DFT results

1. CaFeF4 (space group I4/mcm): AM05+U largest single-site spin moment (m_max) 3.792 μB
2. MoW₂HfN₄ (space group P6̄m2), uniaxial strain ε = +1.5% along [0001]: DFT-PBEsol unit-cell edge length a 2.862 angstrom, c lattice constant 11.72 angstrom, crystallographic density D_x 13.94 g cm⁻³, average nearest-neighbour interatomic distance 2.174 angstrom, distance from hafnium to the closest atom in its first coordination shell 2.281 angstrom, longest Hf bond length in the first coordination shell 2.281 angstrom
3. VWS₃Se (space group P3m1), uniaxial strain ε = +3% along [112̄0]: PBE+D3(BJ) unit-cell edge length a 3.184 angstrom, c lattice constant 12.05 angstrom, crystallographic density D_x 6.318 g cm⁻³, average nearest-neighbour interatomic distance 2.387 angstrom, distance from sulfur to the closest atom in its first coordination shell 2.321 angstrom, longest S bond length in the first coordination shell 2.429 angstrom
4. CuO (space group P4₂/mmc): DFT-PBE (remark: without LO-TO splitting) highest phonon wavenumber at q = 0 (without LO–TO splitting) 517 cm^-1; vs experiment: CuO (monoclinic tenorite, C2/c): highest zone-centre phonon 633.5 cm⁻¹ (powder, in situ Raman)
5. CsSnClI2 (space group P4/mmm), at 4 GPa: DFT-PBEsol calculated bandgap energy 0.00 eV
6. Pb₂SbNbO₆ (space group Amm2): DFT-PBE hole effective mass (harmonic mean over directions) 0.432 mₑ
7. Sr2CaTi3O9 (space group Cmmm): DFT (LDA) unit-cell edge length a 5.439 angstrom, lattice parameter b 16.30 angstrom, c lattice constant 3.845 angstrom, crystallographic density D_x 4.899 g cm⁻³, average nearest-neighbour interatomic distance 2.076 angstrom, distance from calcium to the closest atom in its first coordination shell 2.676 angstrom
8. α-PtO₂ (space group P3̄m1): DFT (LDA) atomic volume 10.8 Å3/atom
9. Nb₅As₄ (space group I4/m): DFT-PBE atomic volume 18.9 Å3/atom
10. ZnK₆Te₄ (space group P6₃mc): PET-MAD-S 1.6 (machine-learned potential) arithmetic mean of the Voigt and Reuss shear moduli 7.84 GPa, VRH-averaged elastic modulus E 20.27 GPa, elastic stiffness coefficient c11 31.16 GPa, elastic stiffness coefficient c12 11.93 GPa, elastic stiffness coefficient c13 13.12 GPa, elastic stiffness coefficient c33 16.07 GPa
11. HfSi₂N₄ (space group Pm), uniaxial strain ε = -3% along [010]: PET-OMat-S (machine-learned potential) atomic volume 12.1 Å3/atom
12. AlCoMoTi (space group Pmmm), (010) in-plane biaxial strain of +1.5%: EAM (force field) (remark: doubtful: it relaxed to a cell whose proportions differ from the given one's by over 8%; without LO-TO splitting) highest phonon wavenumber at q = 0 (without LO–TO splitting) 293 cm^-1